Simulation summary

formula, space group, system, method, result, experimental value
WC-type tantalum mononitride, -, -, DFT-PBEsol, volume 11 Å³ per atom, volume = 10.78 Å³/atom (diffraction)
tetragonal WSi2, I4/mmm, "-2.4% biaxial strain in the (001) plane, other dimensions held", PBE+SOC, N(E) within ~0.2 eV of EF 0.094 states/eV per atom, -